Calculated properties

Ca5Zn2O7 (space group C2/m) | DFT-PBEsol | calculated direct band gap: 3.277 eV
TiSiO4 (titanium orthosilicate) (space group C2), +1% biaxial strain in the (001) plane | PET-OMat-S (machine-learned potential) | volume per atom: 21.1 Å3/atom
InScN2 (space group P-4m2) | LAK | electron effective mass: 0.29 m_0
La2TiRuO6 (space group P4/mmm) | WC (remark: doubtful: it includes the strain energy of another functional's geometry) | enthalpy of formation: -2.72 eV per atom
Mg2CdPbO4 (space group P4mm) | rev-vdW-DF2 | calculated electronic band gap: 0.22 eV
Li7TaO6 (space group R3), -1% uniaxial strain along [0001] | HSE06@PBE | calculated electronic band gap: 6.46 eV
Si (space group C2/m) | DFT-PBEsol | volume per atom: 20.8 Å3/atom [measured: Si (Fd-3m): volume 20.02 Å³/atom (diffraction)]
CdB2ZrO6 (space group R-3), +1% biaxial strain in the (0001) plane | DFT-PBEsol | electron effective mass: 0.58 m_0
Mn3SnN (space group P-4m2) | DFT-HSE06 | largest on-site spin moment: 3.727 μ_B [measured: Mn3SnN (Pm-3m): ordered moment 2.5 μB (powder, for Mn, 250 K, neutron diffraction)]
CuPt-ordered AlGaAs2 (space group R3m) | DFT-PBE | isotropic aggregate V_S: 3.050 km s⁻¹ | Debye characteristic temperature from elastic data: 350.8 K
Ag3In4 (space group I4/mmm) | DFT-r2SCAN | volume per atom: 22.0 Å3/atom
CdAlS2Cl (space group P2/m), on the lattice of CdScS2Cl | DFT (LDA) | calculated direct band gap: 1.260 eV
PbSb2Te4 (space group I-4m2), at 3 GPa | revPBE | volume per atom: 34.0 Å3/atom
PbSi3C4 (space group P3m1) | PET-OMat-S (machine-learned potential) | G_Hill: 122.7 GPa | Hill-averaged Young's modulus: 294.5 GPa | elastic modulus C11: 338.3 GPa | elastic modulus C12: 77.76 GPa | elastic modulus C13: 59.24 GPa | elastic modulus C33: 404.8 GPa
Zn2SSe (space group P3m1), +1.5% biaxial strain in the (0001) plane | Stillinger-Weber (force field) | strain energy E_s: 3.971 meV/atom | mean in-plane stress (negative in compression): 1.974 GPa
Mg5Cd3S8 (space group P-4), +1% uniaxial strain along [100], other dimensions held | WC | calculated electronic band gap: 2.36 eV
CrB-type CuZr, +2% uniaxial strain along [001] | MEAM (force field) (remark: doubtful: it relaxed to a cell whose proportions differ from the given one's by over 8%) | volume per atom: 17.6 Å3/atom
Cu4NH (space group P-43m), -2.4% biaxial strain in the (001) plane | DFT-PBEsol | volume per atom: 10.5 Å3/atom
Ca2PF (space group R-3m) | PET-MAD-S 1.6 (machine-learned potential) | volume per atom: 20.7 Å3/atom
Sn4GeSi7 (space group Pm), -2% biaxial strain in the (001) plane | GFN1-xTB (tight binding) | volume per atom: 24.5 Å3/atom
Pb2HfSnO6 (space group Fm-3m) | MACE-MPA-0 (machine-learned potential) | enthalpy of formation: -2.12 eV per atom
La2YLuO6 (space group Pm), -1.5% uniaxial strain along [100] | DFT-PBE | first-shell Lu bond distance (max.): 2.359 angstrom | strain averaged over the two transverse directions: 0.392 %
TaW2 (space group Fmmm) | rev-vdW-DF2 | volume per atom: 16.4 Å3/atom
TiAl (titanium aluminide) (space group R-3m) | DFT (LDA) | density of electronic states g(E) within roughly 0.2 eV on either side of the Fermi level: 1.121 states/eV per atom
InAl5P2As4 (space group Pmm2) | SCAN | electron effective mass: 0.31 m_0
GeSn2S3Se3, two-dimensional (2D) nanosheet | DFT-r2SCAN (remark: doubtful) | electron affinity (EA): 5.53 eV
AgAl (space group Pmmn), +1.2% biaxial strain in the (010) plane | EAM (force field) (remark: doubtful: it relaxed to a cell whose proportions differ from the given one's by over 8%; without LO-TO splitting) | maximum zone-center phonon frequency (no LO-TO splitting): 257 cm⁻¹
Li2TaNbO6 (space group R-3), -1% uniaxial strain along [11-20] | DFT-PBEsol | strain averaged over the two transverse directions: 0.220 %
HfV2H4 (space group I41/a) | DFT-PBE | volume per atom: 8.2 Å3/atom
B2 AuCd, -0.5% biaxial strain in the (110) plane | DFT-r2SCAN | volume per atom: 18.8 Å3/atom [measured: unstrained AuCd (Pm-3m): volume 18.30 Å³/atom (diffraction)]
CrTiCN (space group Cm), +3% biaxial strain in the (001) plane | MACE-MPA-0 (machine-learned potential) | strain energy E_s: 18.83 meV/atom | mean in-plane stress (negative in compression): 11.43 GPa
V3Ti3Al2C4 (space group P3m1) | DFT-PBE | volume per atom: 11.9 Å3/atom